First-principles data

Crystal & Symmetry & Case & lab value & Method & Remark & Result \\
\hline
BiMnO5V & P1, #1 & substitutional hafnium on the vanadium site (Hf(V)), 1-in-4 replacement & undoped BiMnO5V (P-1): band gap = 1.8 eV (powder, diffuse reflectance) & HSE06 & - & calculated width of the largest electronic gap close to E_F 2.603 eV; calculated HOMO-LUMO gap 2.603 eV; M_tot per cell 1 Bohr magnetons; maximum local spin moment 4.382 Bohr magnetons \\
Pb7SnSe8 & P-1 & - & - & evGW@r2SCAN & - & calculated width of the largest electronic gap close to E_F 0.430 eV; calculated HOMO-LUMO gap 0.430 eV \\
YSeF & P4/nmm & neutral Y vacancy, 24-atom cell & - & HSE06 & doubtful & calculated width of the largest electronic gap close to E_F 2.036 eV; M_tot per cell 0.500 Bohr magnetons; maximum local spin moment 0.099 Bohr magnetons \\
Cu2HfRb2Te4 & C222, #21 & substitutional selenium on the tellurium site (Se(Te)), 1-in-16 replacement & - & ωB97X & - & calculated width of the largest electronic gap close to E_F 6.593 eV; calculated HOMO-LUMO gap 6.593 eV \\
Al7As5GaP3 & Pm, #6 & - & - & HSE06 & - & calculated width of the largest electronic gap close to E_F 2.049 eV; calculated HOMO-LUMO gap 2.049 eV \\
Hf3ZrO8 & I-42m & Nb substituting for Hf (site 2 of 2), 1 in 12 & - & DD-RSH-CAM & - & calculated width of the largest electronic gap close to E_F 3.191 eV; calculated HOMO-LUMO gap 3.007 eV; M_tot per cell 1 Bohr magnetons \\
monoclinic wolframite scandium niobate & - & substitutional indium on the niobium site (In(Nb)), 1-in-4 replacement & undoped ScNbO4 (monoclinic wolframite-type, P2/c): band gap = 4.8 eV (powder, UV-vis diffuse reflectance) & GW (G₀W₀@r2SCAN) & - & calculated width of the largest electronic gap close to E_F 3.488 eV; calculated HOMO-LUMO gap 0.903 eV \\
La4LuO9Sc & Cm, #8 & substitutional selenium on the oxygen site (Se(O)) (site 7 of 9), 1-in-18 replacement & - & LDA & - & calculated width of the largest electronic gap close to E_F 2.643 eV; calculated HOMO-LUMO gap 2.643 eV \\
CN5H4Cl & Cc, #9 & - & - & DSH & - & calculated width of the largest electronic gap close to E_F 7.829 eV; calculated HOMO-LUMO gap 7.829 eV \\
3R β-CCuNS & R3m, #160 & substitutional tungsten on the copper site (W(Cu)), 1-in-8 replacement & undoped CCuNS (beta, hexagonal (rhombohedral), R3m): band gap = 3.6 eV (powder, UV-visible absorption) & HSEsol & doubtful & calculated width of the largest electronic gap close to E_F 0.819 eV \\
As3In5S3 & Pm, #6 & substitutional nitrogen on the sulfur site (N(S)) (2-fold site), 1-in-9 replacement & - & HSE06 & - & calculated width of the largest electronic gap close to E_F 0.963 eV; calculated HOMO-LUMO gap 0.963 eV; M_tot per cell 1 Bohr magnetons; maximum local spin moment 0.809 Bohr magnetons \\
CdTe6Zn5 & R3, #146 & substitutional aluminum on the zinc site (Al(Zn)) (site 3 of 3), 1-in-20 replacement & - & HSE06 & - & calculated width of the largest electronic gap close to E_F 1.945 eV; calculated HOMO-LUMO gap 0.000 eV \\